crystal & symmetry & case & theory & result & experimental value \\
\hline
monoclinic InSbS3 & C2/m, monoclinic & +1% biaxial strain parallel to (100) & DD-RSH-CAM & calculated min. direct gap 1.924 eV & - \\
orthorhombic ordered Cs0.75Rb0.25I & Cmmm, orthorhombic & with the lattice vectors of Cs3RbBr4 & DD-r2SCANH & calculated min. direct gap 6.546 eV & - \\
monoclinic Zn3PCl2I & Pm, monoclinic & - & DFT-HSE06 & calculated min. direct gap 2.838 eV & - \\
monoclinic Sr2AuBiO6 & C2/m, monoclinic & +1.6% biaxial strain parallel to (010) & DFT-HSE06 & calculated min. direct gap 3.030 eV & - \\
monoclinic In2AlP2As & Cm, monoclinic & pressurized to 1 GPa & optB86b-vdW & calculated min. direct gap 0.844 eV & - \\
TeF6 & Im-3m & at 8 GPa & DD-PBE0 & calculated min. direct gap 11.55 eV & - \\
tetragonal ordered CdGe0.5Si0.5P2 & I-4, tetragonal & with the lattice vectors of Cd2GeSiAs4 & DFT-PBEsol & calculated min. direct gap 0.565 eV & - \\
CsInSe2 & C2/c & - & evGW@r2SCAN & calculated min. direct gap 4.009 eV & - \\
Cu2CdSnTe4 & I-42m & +0.8% uniaxial strain along [001] & DFT-HSE06 & calculated min. direct gap 0.726 eV; ΔE vs. the undeformed cell 0.217 meV/atom; tension-positive uniaxial stress 0.287 GPa & - \\
Mg6ZrTe8 & Fm-3m & - & GW (G0W0@HSE06) & calculated min. direct gap 1.232 eV & - \\
As3P & P-1 & - & PBE0 & calculated min. direct gap 0.918 eV & - \\
orthorhombic RbIO3 & Pmn21, orthorhombic & - & DFT (LDA) & calculated min. direct gap 2.223 eV & RbIO3 (R3m): optical gap = 4.0 eV (at an unstated temperature) \\
otavite (CdCO3) & R-3c, rhombohedral & pressurized to 3 GPa & DFT-HSE06 & calculated min. direct gap 5.449 eV & - \\
Lu2In2GaN5 & R-3m & - & DFT-HSE06 & calculated min. direct gap 2.388 eV & - \\
tetragonal SrCa2NSb & P4/mmm, tetragonal & - & DFT-PBEsol & calculated min. direct gap 0.160 eV & - \\
tetragonal ZrO2 & - & +3% shear, axes [100] and [001] & DFT-r2SCAN & calculated min. direct gap 4.719 eV & ZrO2 (tetragonal, P42/nmc): smallest direct gap = 5.87 eV (film, nanostructure, 5 nm layers in Al2O3 nanolaminate, Al2O3 absorption subtracted, optical transmission and reflection) \\
cubic Ag3VSe4 & P-43m, cubic & - & LAK & calculated min. direct gap 1.066 eV & - \\
rhombohedral SrIn2SnO6 & R3, rhombohedral & - & BLYP & calculated min. direct gap 1.715 eV & - \\
ZrPbO4 & I-4m2 & - & DFT-HSE06 & calculated min. direct gap 3.357 eV & - \\
Li3SH & Pm-3m & - & DD-RSH-CAM & calculated min. direct gap 6.400 eV & - \\
rhombohedral KTlO2 & R-3m, rhombohedral & - & PBEsol+D4 & calculated min. direct gap 1.142 eV & - \\
orthorhombic B3P2Sb & Imm2, orthorhombic & - & r2SCANh & calculated min. direct gap 1.492 eV & - \\
rhombohedral NaLuS2 & R-3m, rhombohedral & - & mTASK & calculated min. direct gap 4.789 eV & - \\
trigonal CdHgZn4Se6 & P3m1, trigonal & - & DSH+SOC & calculated min. direct gap 1.419 eV & - \\
orthorhombic LiSc2O3H & Immm, orthorhombic & - & DFT-r2SCAN & calculated min. direct gap 2.914 eV & - \\
wurtzite InSb & P63mc, hexagonal & -4.5% biaxial (0001) strain at constant perpendicular cell length & DFT-HSE06 & calculated min. direct gap 0.672 eV; ΔE vs. the undeformed cell 54.50 meV/atom; ⟨σ_∥⟩ (tension positive) -6.082 GPa & unstrained InSb (zinc blende, F-43m): band gap = 0.23 eV (literature experimental data extrapolated to 0 K) \\
triclinic Al2SeSI2 & P-1, triclinic & - & BEEF-vdW & calculated min. direct gap 2.026 eV & - \\
orthorhombic ordered Cd0.2Hg0.6Zn0.2Se & Imm2, orthorhombic & pressurized to 2 GPa & DFT-HSE06 & calculated min. direct gap 0.618 eV & - \\
Ga5P4Sb & R3m & - & DFT-HSE06 & calculated min. direct gap 0.639 eV; hole effective mass (harmonic mean over directions) 0.214 mₑ & - \\
Y4GaN5 & C2/m & - & HISS & calculated min. direct gap 2.682 eV; hole effective mass (harmonic mean over directions) 0.562 mₑ & - \\
rhombohedral CdYAsSe & R3m, rhombohedral & - & mBEEF & calculated min. direct gap 2.192 eV & - \\
tetragonal ordered Al0.5In0.5N & P-4m2, tetragonal & +3% [100] uniaxial strain & DFT-HSE06 & calculated min. direct gap 2.133 eV & Al0.5In0.5N (alloy, wurtzite, P63mc): optical gap = 2.56 eV (film, sputtered on sapphire, degenerate n-type 10^20-10^21 cm-3, Burstein-Moss shifted) \\